Simulation summary

Calculations on BaZnF4 [Cmc21] with r²SCANh yield a low-frequency dielectric constant of 11.8.
With HSEsol, we obtain for wurtzite zinc oxide [P6₃mc] a low-frequency dielectric constant of 8.1. In experiments on it, the static permittivity is 9.26.
With BLYP, we obtain for potassium trimolybdate [C2/c] a low-frequency dielectric constant of 9.8. In the lab, it shows a static permittivity of 5.6 (ceramic, microwave frequency, sintered at 520 °C).
Calculations on rock-salt lithium bromide [Fm3̄m] with PBE0 yield a low-frequency dielectric constant of 16.7. When it is measured, the static permittivity is 13.2 (NaCl type, infrared reflectivity oscillator fit).
With r²SCANh, we obtain for powellite (calcium molybdate) a low-frequency dielectric constant of 10.6. As measured, CaMoO4 (I41/a) has a static permittivity of 10.79 (scheelite, tetragonal, ceramic, microwave dielectric measurement).
With r²SCAN, we obtain for alpha-bismuth triborate a low-frequency dielectric constant of 8.6. When BiB3O6 (C2) is measured, the static permittivity is 12 (α, single crystal, 298 K, eps11 component, constant stress, impedance method).
Calculations on samarium phosphate [P2₁/c] with r²SCAN+rVV10 yield a low-frequency dielectric constant of 10.7. Experimentally, it has a static permittivity of 11.1 (ceramic, microwave frequency).
Calculations on double perovskite strontium yttrium tantalate with r²SCANh yield a low-frequency dielectric constant of 25.4. In the lab, Sr(Y0.5Ta0.5)O3 (alloy, perovskite) shows a static permittivity of 28 (ceramic, microwave frequency).
Calculations on strontium thiogallate [Fddd] with PBE yield a low-frequency dielectric constant of 9.7. In the lab, it shows a static permittivity of 14 (orthorhombic).
With PBEsol+U, we obtain for Br₂CuO₂Sr₂ [I4/mmm] (remark: on the crystal relaxed again in that, with a U of 7 eV on Cu) a low-frequency dielectric constant of 10.5.
Calculations on barium nickel fluoride [Cmc2₁] with PBE yield a low-frequency dielectric constant of 12.8.
Calculations on lithium tetraborate [I4₁cd] with r²SCAN yield a low-frequency dielectric constant of 6.2. In the lab, it shows a static permittivity of 9.5 (single crystal, for (110)-<001> SAW cut).
Calculations on diopside (calcium magnesium metasilicate) [C2/c] with PBE+D3 yield a low-frequency dielectric constant of 8.5. In experiments on it, the static permittivity is 8.3 (monoclinic C2/c, ceramic, at 8-12 GHz, corrected for porosity).
With r²SCAN, we obtain for CsCl-type CsBr [Pm-3m] a low-frequency dielectric constant of 7.2. When it is measured, the static permittivity is 6.67.
With r²SCAN+D4, we obtain for LiMgO₄V [Cmcm] a low-frequency dielectric constant of 8.8. In experiments on it, the static permittivity is 9.1 (microwave dielectric measurement).
With r²SCAN+D4, we obtain for euclase (AlBeHO₅Si) a low-frequency dielectric constant of 6.5. When AlBeHO5Si (P21/c) is measured, the static permittivity is 6.64 (a mean over directions, by parallel-plate capacitance, on a single crystal).